{"compound": "orthorhombic HfMoB₄", "space_group": "Immm, orthorhombic", "method": "rev-vdW-DF2", "cell volume per atom [A^3/atom]": 9.3}
{"compound": "NaScBi2O6", "space_group": "R3", "method": "DFT (PBEsol)", "cell volume per atom [A^3/atom]": 14.0}
{"compound": "monoclinic La₂YRh₃C₆", "space_group": "C2, monoclinic", "method": "r2SCAN meta-GGA", "cell volume per atom [A^3/atom]": 14.5}
{"compound": "In3Al2P2Sb3", "space_group": "R3m", "method": "HSEsol", "cell volume per atom [A^3/atom]": 28.0}
{"compound": "hexagonal BaPdTe", "space_group": "P6̄m2, hexagonal", "method": "PET-MAD-S 1.6 (machine-learned potential)", "cell volume per atom [A^3/atom]": 29.5}
{"compound": "cubic antiperovskite Ca₃SnO", "system": "(111) in-plane biaxial strain of -0.75%", "method": "DFT (PBEsol)", "cell volume per atom [A^3/atom]": 21.5, "observed": "unstrained Ca3SnO (Pm-3m): volume 22.59 Å³/atom (diffraction)"}
{"compound": "MgCdSSe", "space_group": "P3m1", "system": "at 3 GPa", "method": "DFT (PBEsol)", "cell volume per atom [A^3/atom]": 24.2}
{"compound": "triclinic BeAl₂Te₃Se", "space_group": "P1, triclinic", "method": "PET-MAD-S 1.6 (machine-learned potential)", "cell volume per atom [A^3/atom]": 27.4}
{"compound": "orthorhombic NbWMo₄", "space_group": "Cmm2, orthorhombic", "method": "HSE06 hybrid DFT", "cell volume per atom [A^3/atom]": 15.8}
{"compound": "CaLiP", "space_group": "P63/mmc", "method": "r2SCAN meta-GGA", "cell volume per atom [A^3/atom]": 19.2}
{"compound": "cubic TiTaMnNi", "space_group": "F4̄3m, cubic", "system": "(001) in-plane biaxial strain of -1%", "method": "PET-MAD-S 1.6 (machine-learned potential)", "cell volume per atom [A^3/atom]": 13.7}
{"compound": "tetragonal WMoSn", "space_group": "I4/mmm, tetragonal", "method": "AM05", "cell volume per atom [A^3/atom]": 18.2}
{"compound": "tetragonal TiWZn₄", "space_group": "P4/mmm, tetragonal", "method": "HSE06 hybrid DFT", "cell volume per atom [A^3/atom]": 14.8}
{"compound": "L12 Ag₃In", "method": "HISS", "cell volume per atom [A^3/atom]": 18.6, "observed": "volume 17.79 Å³/atom (diffraction)"}
{"compound": "tetragonal Hg₄SSe₂Te", "space_group": "P4̄m2, tetragonal", "method": "PET-OMat-S (machine-learned potential)", "cell volume per atom [A^3/atom]": 31.3}
{"compound": "triclinic Ga₂SnSi₃O₁₁", "space_group": "P1, triclinic", "method": "r²SCAN+rVV10", "cell volume per atom [A^3/atom]": 13.4}
{"compound": "AgAlS2", "space_group": "P-4m2", "system": "at 0.5 GPa", "method": "r²SCANh", "cell volume per atom [A^3/atom]": 20.9, "observed": "AgAlS2 (P3m1) at ambient pressure: volume 18.14 Å³/atom (diffraction)"}
{"compound": "rhombohedral MgCd₃SeS₃", "space_group": "R3m, rhombohedral", "method": "r²SCAN+D3(BJ)-ATM", "cell volume per atom [A^3/atom]": 25.2}
{"compound": "monoclinic MgGe₄O₉", "space_group": "C2, monoclinic", "method": "rigid-ion Morse (force field)", "cell volume per atom [A^3/atom]": 12.7}
{"compound": "monoclinic HfZr₂N", "space_group": "C2, monoclinic", "method": "r2SCAN meta-GGA", "cell volume per atom [A^3/atom]": 18.0}
{"compound": "orthorhombic RbCsO₆", "space_group": "Cmmm, orthorhombic", "method": "DFT (PBEsol)", "cell volume per atom [A^3/atom]": 19.4}
{"compound": "rhombohedral ZrSi₃CGe₃", "space_group": "R3m, rhombohedral", "method": "MACE-MPA-0 (machine-learned potential)", "cell volume per atom [A^3/atom]": 19.8}
{"compound": "tetragonal MgZr₂Al", "space_group": "P4/mmm, tetragonal", "method": "PET-OMAD-S (machine-learned potential)", "cell volume per atom [A^3/atom]": 20.2}
{"compound": "orthorhombic Au₂HgSiS₂Se₂", "space_group": "Fmm2, orthorhombic", "method": "HISS+SOC", "cell volume per atom [A^3/atom]": 23.2}